Calculated properties

At the PBE level, MnAlO3 [P-1] (-1.2% biaxial strain in the (001) plane) shows an average volume per atom of 9.5 Å³/atom.
At the PBE level, LaFeSi [P4/nmm, no. 129] shows an average volume per atom of 20.4 Å³/atom.
According to PET-MAD-S 1.6 (machine-learned potential), B2 W0.5Mo0.5 has an average volume per atom of 15.9 Å³/atom.
At the PET-OMAD-S (machine-learned potential) level, MgHgZnTe3 [Imm2, no. 44] (+2% uniaxial strain along [010]) shows an average volume per atom of 32.1 Å³/atom.
According to PBEsol, L10 AuCu [P4/mmm] has an average volume per atom of 14.4 Å³/atom. Experimentally, it has a volume of 14.39 Å³/atom (diffraction).
According to optB86b-vdW, MgSO [R3m, no. 160] (+0.8% biaxial strain in the (0001) plane) has an average volume per atom of 14.7 Å³/atom.
At the PET-OMAD-S+D3(BJ) (machine-learned potential) level, Re3S4Cl [P-1, no. 2] (+1.5% biaxial strain in the (001) plane) shows an average volume per atom of 19.0 Å³/atom.
According to GFN1-xTB (tight binding), willemite-II Si3N4 (+1.5% uniaxial strain along [111]) has an average volume per atom of 10.5 Å³/atom. When unstrained Si3N4 (P63/m) is measured, the volume is 10.40 Å³/atom (295 K, diffraction).